Computed values

Calculations on Cd5TiK (P3m1, #156) with r2SCAN meta-GGA yield a calculated band gap of 0.0 eV.
With HSE06 hybrid DFT, we obtain for YbSiN2 (P2_1/c, #14) a calculated band gap of 2.8 eV.
With HSE06 hybrid DFT, we obtain for IrSc2O5 (Cc, #9) a calculated band gap of 1.0 eV.
With GW (G₀W₀@r2SCAN), we obtain for tetragonal LiBO2 a calculated band gap of 10.8 eV. Measurements on LiBO2 (P21/c) find an optical gap of 7.56 eV (vacuum-UV transmission cutoff).
Calculations on ZnFeP2 (P6_3/mmc, #194) with HSE06 hybrid DFT yield a calculated band gap of 0.0 eV.
Calculations on Li3NbO4 (P-1) with HSE06 hybrid DFT yield a calculated band gap of 5.9 eV.
Calculations on Ta2ZrO7 (Ima2, #46) with r2SCAN+rVV10 yield a calculated band gap of 3.4 eV.
Calculations on Tutton's salt Rb2Ni(SO4)2·6H2O with r2SCAN meta-GGA yield a calculated band gap of 3.7 eV.
Calculations on NiZn3Te5 (Pm, #6) (treated as non-magnetic) with r2SCAN+rVV10 yield a calculated band gap of 0.0 eV.
With r2SCAN meta-GGA, we obtain for Zr3B4 (Immm, #71) a calculated band gap of 0.0 eV.
With r2SCAN+rVV10, we obtain for OsSbTe (P2_1/c, #14) a calculated band gap of 1.0 eV.
With r2SCAN+rVV10, we obtain for CdBi2S4 (C2/m, #12) a calculated band gap of 1.6 eV.